{"formula": "indium gallium arsenide (InGa4As5)", "sg": "I-4m2", "xc": "HSEsol", "calculated band gap [eV]": 0.96, "observed": "Ga0.8In0.2As (alloy, F-43m): band gap 1.13 eV (film, 300 K, direct; epitaxial single crystal on (100) GaAs, n = 1e17-1e18 cm-3, electroreflectance)"}
{"formula": "Hf2N2O", "sg": "I4/mmm", "xc": "HSE12s", "calculated band gap [eV]": 3.11}
{"formula": "CdZn4S3Te2", "sg": "Imm2", "xc": "DD-r2SCANH", "calculated band gap [eV]": 1.94}
{"formula": "Ni7Au", "sg": "Fm-3m", "xc": "HSE06", "calculated band gap [eV]": 0.00}
{"formula": "Pb2SeTe", "sg": "R-3m", "case": "+3% biaxial strain in the (0001) plane", "xc": "HSE06", "calculated band gap [eV]": 0.71, "observed": "unstrained PbSe0.5Te0.5 (alloy, Fm-3m): band gap 0.3 eV (300 K, optical gap)"}
{"formula": "Hg4Se3Te", "sg": "P3m1", "case": "on the lattice of Cd4Se3Te", "xc": "TASK", "calculated band gap [eV]": 0.00}
{"formula": "L10-ordered IrMn", "xc": "mBEEF", "calculated band gap [eV]": 0.00}
{"formula": "CoIrGe2", "sg": "Pmn21", "xc": "PBEsol", "calculated band gap [eV]": 0.00}
{"formula": "CdGaAlSeS2Te", "sg": "P1", "case": "on the lattice of MgGaAlSeS2Te", "xc": "vdW-DF3-opt2", "calculated band gap [eV]": 1.49}
{"formula": "barium lead fluoride (BaPbF6)", "sg": "R-3", "case": "+6.75% shear strain between [1-100] and [0001]", "xc": "PBEsol+D3", "calculated band gap [eV]": 3.23}
{"formula": "Ca4Cd4Si3Ge", "sg": "I4mm", "xc": "r2SCAN+D3(BJ)-ATM", "calculated band gap [eV]": 0.00}
{"formula": "Y2Co2Cu", "sg": "Immm", "case": "on the lattice of Y2Ir2Cu", "xc": "HSE06", "calculated band gap [eV]": 0.00}
{"formula": "OsSbS", "sg": "P2_1/c", "case": "on the lattice of FeSbS", "xc": "optPBE-vdW", "calculated band gap [eV]": 1.39, "observed": "unstrained OsSbS (P21/c): band gap 1.2 eV (powder, 300 K, handbook value)"}
{"formula": "Bi2OS2", "sg": "P4/nmm", "case": "+4.5% shear strain between [001] and [100]", "xc": "HSE06+D3", "calculated band gap [eV]": 1.15, "observed": "unstrained Bi2OS2 (tetragonal layered, CeOBiS2 type, P4/nmm): band gap 0.99 eV (powder, diffuse reflectance)"}
{"formula": "CsB2NbO6", "sg": "R-3m", "xc": "DD-r2SCANH", "calculated band gap [eV]": 5.27}
{"formula": "intermetallic Hf2MoAl3", "sg": "R-3m", "xc": "HSE06", "calculated band gap [eV]": 0.00}